HSE06 gives Cs2BaCaH6 (space group Fm-3m) a theoretical VBM–CBM gap of 3.65 eV. DD-r2SCANH with spin-orbit coupling gives GaSiTe (space group R$\bar{3}$m) a theoretical VBM–CBM gap of 1.20 eV. HSE06 gives ScGeH$_3$CO$_3$ (space group R$\bar{3}$) a theoretical VBM–CBM gap of 5.59 eV. r2SCAN predicts that BaV2O6 (space group Pmc21) has a theoretical VBM–CBM gap of 3.09 eV. HSE06 gives GeAs$_2$Te$_4$ (space group P6$_3$mc) a theoretical VBM–CBM gap of 0.44 eV. HSE06 gives rhombohedral BaNbF6 (space group R-3) a theoretical VBM–CBM gap of 2.23 eV. Measurements on CrNbO4 (alloy, P42/mnm) find a band gap of 2.39 eV (UV-vis diffuse reflectance). HSE06 predicts that CrNbO$_4$ (space group I4$_1$md) has a theoretical VBM–CBM gap of 3.63 eV. r2SCAN+rVV10 predicts that CsCoGaRuO$_6$ (space group C222$_1$) has a theoretical VBM–CBM gap of 0.72 eV. Measurements on HfO2 (phase not stated) find a band gap of 6.0 eV. HSE06 gives cubic HfO$_2$ (space group Fm$\bar{3}$m) a theoretical VBM–CBM gap of 5.41 eV. Measurements on Li3CuO3 (phase not stated) find a band gap of 0.88 eV (298 K, n-type). HSE06 predicts that Li$_3$CuO$_3$ (space group P4$_2$/mnm) has a theoretical VBM–CBM gap of 2.94 eV. r2SCAN predicts that CrZr$_{15}$O$_7$N$_{17}$ (space group P1) has a theoretical VBM–CBM gap of 0.74 eV. HSE06 predicts that Sr$_3$La$_3$Zn$_2$RuO$_{12}$ (space group Cm) has a theoretical VBM–CBM gap of 1.91 eV. HSE06 gives CaSm4CdNi2O12 (space group P-1) (remark: 4f levels left out) a theoretical VBM–CBM gap of 2.43 eV. HSE06 predicts that Ba$_2$InTaO$_6$ (space group Fm$\bar{3}$m) has a theoretical VBM–CBM gap of 5.91 eV. HSE06 predicts that Ca$_5$Ge$_3$O$_{11}$ (space group C2/m) has a theoretical VBM–CBM gap of 5.19 eV. HSE06 gives orthorhombic NdCoO$_3$ (space group Pnma) (remark: 4f levels left out) a theoretical VBM–CBM gap of 2.91 eV. HSE06 with spin-orbit coupling predicts that SrPdTe (space group P213) has a theoretical VBM–CBM gap of 0.89 eV. r2SCAN predicts that Co$_8$Al$_7$ (space group P4/m) has a theoretical VBM–CBM gap of 0.00 eV. HSE06 predicts that Mg4HgS5 (space group I-4) has a theoretical VBM–CBM gap of 3.42 eV. HSEsol predicts that KBaNbS$_4$ (space group Pnma) has a theoretical VBM–CBM gap of 2.96 eV. HSE06 predicts that Bi$_3$TaO$_7$ (space group C222$_1$) has a theoretical VBM–CBM gap of 3.42 eV. HSEsol gives Pb$_3$Pt$_2$Sn$_5$O$_{20}$ (space group Cmmm) a theoretical VBM–CBM gap of 1.64 eV. HSE06 predicts that Cs$_2$InAlTe$_4$ (space group C2) has a theoretical VBM–CBM gap of 2.48 eV. r2SCANh predicts that Cu$_{14}$B$_{14}$PoSe$_{13}$S$_{14}$ (space group P1) has a theoretical VBM–CBM gap of 2.15 eV.